First-principles data

Calculations on ordered In0.6Al0.4As [No. 160] (uniaxially strained by +3% along [0001]) with r2SCAN yield a mean atomic volume of 27 Å^3/atom.

Calculations on high-temperature tetragonal niobium oxyphosphate with SevenNet-0+D3(BJ) (machine-learned potential) yield a mean atomic volume of 12 Å^3/atom. In experiments on NbPO5 (P4/n), the volume is 11.97 Å³/atom (298 K, diffraction).

Calculations on GaSi2Ge [R3m] with PBEsol yield a mean atomic volume of 18 Å^3/atom.

With LAK, we obtain for fluorite-type cobalt disilicide (biaxial ε_∥ = +1%, (001) plane) a mean atomic volume of 13 Å^3/atom. Experiment gives unstrained CoSi2 (Fm-3m) a volume of 12.87 Å³/atom (diffraction).

Calculations on rock-salt TaC [Fm-3m] with PET-OMat-S (machine-learned potential) yield a mean atomic volume of 11 Å^3/atom. When TaC (Fm-3m) is measured, the volume is 11.04 Å³/atom (diffraction).

Calculations on ordered Mg0.25Hg0.5Zn0.25Te0.5S0.5 [No. 42] with HSE06 yield a mean atomic volume of 28 Å^3/atom.

Calculations on Hf2O [No. 58] with SevenNet-0 (machine-learned potential) yield a mean atomic volume of 16 Å^3/atom.

Calculations on K2AgIrCl6 [No. 164] (uniaxially strained by +1% along [1-100]) with HSE06 yield a mean atomic volume of 29 Å^3/atom.

Calculations on Sn3PbO8 [No. 6] with PBEsol yield a mean atomic volume of 12 Å^3/atom.

Calculations on RuNiGaSi [No. 47] with PET-OMat-S (machine-learned potential) yield a mean atomic volume of 13 Å^3/atom.

Calculations on CaAg2SiSe4 [No. 23] with optB86b-vdW yield a mean atomic volume of 24 Å^3/atom.

With LDA, we obtain for Ni3AgN [Pm-3m] (+3% biaxial strain in the (001) plane) a mean atomic volume of 11 Å^3/atom.

With HSE06, we obtain for CuHg2GaTeS3 [No. 1] a mean atomic volume of 24 Å^3/atom.

Calculations on ordered SrScIn0.75Ga0.25 [No. 107] (uniaxially strained by -1% along [110]) with HISS yield a mean atomic volume of 31 Å^3/atom.

Calculations on AgCdInS3 [No. 8] with PBEsol yield a mean atomic volume of 24 Å^3/atom.

Calculations on NbMo4Si [No. 38] with PET-OMat-S (machine-learned potential) yield a mean atomic volume of 16 Å^3/atom.

With MACE-MPA-0 (machine-learned potential), we obtain for Ba4Co2Ag2CN [I4/mmm] a mean atomic volume of 25 Å^3/atom.

With MACE-MPA-0 (machine-learned potential), we obtain for ordered Zr0.5Ti0.5Zn2 [No. 216] a mean atomic volume of 16 Å^3/atom.

With r2SCAN, we obtain for Mg2Zn4Se5Te [No. 156] a mean atomic volume of 25 Å^3/atom.

With r2SCAN, we obtain for Pt3Au2 [No. 164] a mean atomic volume of 16 Å^3/atom.

With PBEsol, we obtain for CuCdAlS3 [No. 8] (biaxial ε_∥ = +1%, (001) plane) a mean atomic volume of 20 Å^3/atom.

With PBEsol, we obtain for InGaAl4P2As4 [No. 8] (biaxial ε_∥ = +2%, (100) plane) a mean atomic volume of 23 Å^3/atom.

Calculations on B1 yttrium nitride with TM yield a mean atomic volume of 15 Å^3/atom. Experiment gives YN (Fm-3m) a volume of 14.50 Å³/atom (diffraction).

Calculations on NiAgTe [No. 216] with r2SCAN yield a mean atomic volume of 19 Å^3/atom.